formula	symmetry	system	method	volume [Å³/atom]	observed
hexagonal WCrP2	P63/mmc, hexagonal	-	r²SCAN	14.4	-
tetragonal FeNiBe2	P4/mmm, tetragonal	-	r²SCAN	9.1	-
tetragonal KGeBr3	I4/mcm, tetragonal	-	r2SCAN+rVV10	31.2	-
tetragonal NiPd2F6	P42/mnm, tetragonal	-	r²SCAN	13.0	-
Zr2Cu	I4/mcm	-	GGA-PBE	19.2	Zr2Cu (I4/mmm): volume 19.33 Å³/atom (diffraction)
hexagonal HgHfF6	P-6, hexagonal	-	r2SCAN+rVV10	12.7	-
BaSm2Te4	Pnma	-	r2SCAN+rVV10	36.5	volume 36.07 Å³/atom (diffraction)
YCu2	P6/mmm	-	GGA-PBE	18.6	YCu2 (Imma): volume 18.07 Å³/atom (diffraction)
orthorhombic FeOCl	Imma, orthorhombic	-	r2SCAN+rVV10	15.7	FeOCl (Pmmn): volume 16.47 Å³/atom (diffraction)
VMo2N3	Pmn21	-	GGA-PBE	9.6	-
BaAu2O4	Fmmm	no spin	r2SCAN+rVV10	17.1	BaAu2O4 (I41/a): volume 15.14 Å³/atom (diffraction)
orthorhombic SrFe2O4	Cmc21, orthorhombic	-	r²SCAN	14.1	SrFe2O4 (P21/c): volume 14.32 Å³/atom (diffraction)